Calculated properties

According to r2SCAN+rVV10, Ir3Ge7-type trimolybdenum heptaantimonide has an E$_{coh}$ of 3.78 eV per atom.
At the vdW-DF3-opt2 level, cerussite (lead(II) carbonate) (space group Pnma, No. 62) shows a lattice parameter a of 6.073 Å, a unit-cell parameter b of 5.201 Å and a c of 8.526 Å. In experiments on PbCO3 (Pnma), a = 6.141, b = 5.179, c = 8.492 Å (diffraction, on the paper's own axes).
According to r2SCAN+D3, HoIr$_2$ (space group Fd$\bar{3}$m, No. 227) has a lattice parameter a of 7.477 Å. Experimentally, it has a = 7.49 Å (C15 Cu2Mg type).
According to HSE06+D3, monazite lanthanum(III) phosphate has an electronic part of the relative permittivity (ε$_{el}$) of 3.20.
According to r2SCAN, galena (PbS) (space group Fm-3m) has a ΔE$_f$ of -0.67 eV per atom. When it is measured, the formation enthalpy is -100.4 kJ/mol (298 K).
At the rVV10 level, cubic La2O3 (space group Ia-3) shows a lattice parameter a of 11.457 Å. Experimentally, it has a = 11.36 Å (cubic).
At the RPBE level, filled skutterudite Fe$_4$P$_{12}$Pr shows a lattice parameter a of 7.869 Å. As measured, it has a = 7.815 Å (filled skutterudite).
At the OFR2 level, B1 titanium(IV) carbide shows an average volume per atom of 10.1 Å³ per atom. In experiments on TiC (Fm-3m), the volume is 10.13 Å³/atom (diffraction).